{"formula": "Li4AgBiS4", "sg": "R-3m", "xc": "r²SCAN+rVV10", "net magnetization [μB/atom]": 0.00}
{"formula": "Fe2O3", "sg": "P-31c", "xc": "r²SCAN", "remark": "the magnetic order is undecided", "largest site-resolved magnetic moment [μB]": 3.89, "saturation magnetization [T]": 1.11, "lowest energy among non-FM spin configurations, referenced to FM [meV per magnetic atom]": -246, "expt.": "Fe2O3 (maghemite (gamma)): saturation magnetisation = 0.478 T; Fe2O3 (α, R-3c): ordered moment = 4.9 μB (for Fe)"}
{"formula": "ZnCN2", "sg": "I-42d", "xc": "r²SCAN", "mass per unit volume [g/cc]": 3.35, "energy relative to competing phases [meV per atom]": -131, "cohesive energy E_c [eV per atom]": 4.81}
{"formula": "Li4GeSe4", "sg": "I222", "xc": "HSEsol", "computed E_g [eV]": 3.03}
{"formula": "SO3", "sg": "Cc", "xc": "r²SCAN", "formation enthalpy [eV per atom]": -1.10, "expt.": "SO3 (β, P21/c): formation enthalpy = -449.6 kJ/mol (single crystal, 298 K)"}
{"formula": "Na5B3O6(C2O4)", "sg": "P-1", "xc": "r²SCAN", "mass per unit volume [g/cc]": 2.16, "energy relative to competing phases [meV per atom]": 178, "cohesive energy E_c [eV per atom]": 5.36}
{"formula": "Lu3Ir2Ge3", "sg": "Cmcm", "xc": "r²SCAN", "mean atomic volume [Å³/atom]": 19.0, "expt.": "volume = 19.00 Å³/atom (diffraction)"}
{"formula": "CrNi3Si4", "sg": "R3", "xc": "PBE", "formation enthalpy [eV per atom]": -0.43}
{"formula": "anatase-type ZrO2", "xc": "r²SCAN", "mean atomic volume [Å³/atom]": 14.4, "expt.": "ZrO2 (P21/c): volume = 11.74 Å³/atom (diffraction)"}
{"formula": "MnGeTe3", "sg": "R-3", "xc": "PBE", "formation enthalpy [eV per atom]": -0.10}
{"formula": "AgScTe2", "sg": "R-3m", "xc": "r²SCAN+rVV10", "formation enthalpy [eV per atom]": -0.87}
{"formula": "CeRhPt2", "sg": "P4/mmm", "xc": "r²SCAN", "mean atomic volume [Å³/atom]": 17.3}